First-principles data

| crystal | space group | theory | calculated electronic band gap [eV] | experiment |
|---|---|---|---|---|
| Li-Ir compound Li2Ir | No. 191 | r2SCAN | 0.00 | - |
| Bi2Br2IPTe3 | No. 8 | HSE06 | 1.46 | - |
| AsCsTe | No. 114 | HSE06 | 2.35 | - |
| ordered Mg0.5Zn0.5O | No. 141 | r2SCAN | 2.63 | Mg0.5Zn0.5O (alloy, P63mc): band gap = 4.5 eV (film) |
| magnesium indium telluride | No. 82 | HSE06 | 2.03 | - |
| Ir2Si3S3 | R-3 | HSE06 | 1.76 | - |
| GaAl3As4 | P-43m | HSE06 | 1.90 | Ga0.25Al0.75As (alloy, F-43m): band gap = 2.0 eV (300 K, indirect, Schottky barrier photoresponse) |
| LiRu8N (lithium ruthenium nitride) | No. 156 | r2SCAN | 0.00 | - |
| (NO)(B2F7) | P1 | HSE06 | 4.94 | - |
| lead(IV) fluoride | No. 139 | optB86b-vdW | 1.93 | - |
| HgBe4Te5 | I-4 | HSEsol | 2.49 | - |
| Bi2C2O6 | No. 121 | HSE06 | 3.68 | - |
| Ge2N7NbTh2 | No. 113 | HSE06 | 3.60 | - |
| MgHg3As16 | P1 | HSE06 | 0.99 | - |
| CsInO2 (cesium indium oxide) | No. 61 | HSE06 | 3.45 | - |
| CuHg3O4 (copper mercury oxide) | No. 81 | r2SCAN+U | 0.69 | - |
| HfTi3O8 | P-4m2 | r2SCAN+U | 2.67 | - |
| CoSc6AlO12 (cobalt scandium aluminum oxide) | No. 148 | r2SCAN | 2.36 | - |
| bismuth indate | No. 62 | HSEsol | 3.68 | - |
| Al9F36GaMgNiTl2 | No. 2 | HSE06 | 6.51 | - |
| Li3O4 | No. 187 | r2SCAN | 0.00 | - |
| CoGa3O24W4Y4 | No. 1 | HSE06 | 3.71 | - |
| As3O6Sb | No. 4 | HSE06 | 4.96 | - |
| AlTeBr | Pbca | DD-r2SCANH with spin-orbit coupling | 4.39 | - |
| F6GeMnNa2 | No. 146 | r2SCAN+U | 3.56 | - |
| CdCuRb4SbSn | No. 51 | evGW0 | 1.09 | - |
| As2BaO6 | No. 162 | DD-RSH-CAM with spin-orbit coupling | 7.54 | - |
| KCaVO4 | Pna21 | HSE06 | 5.61 | - |
| BiScO4 (bismuth scandium oxide) | No. 13 | DD-r2SCANH with spin-orbit coupling | 3.07 | - |
| alpha-bismuth tetratitanate | - | HSE06 | 3.65 | optical gap = 3.24 eV (monoclinic, powder, UV-Vis diffuse reflectance) |
| Ag2CdSnSe4 (silver cadmium tin selenide) | No. 10 | r2SCAN | 0.00 | - |
| C3CaN6Na4 | No. 229 | HSE06 | 4.59 | - |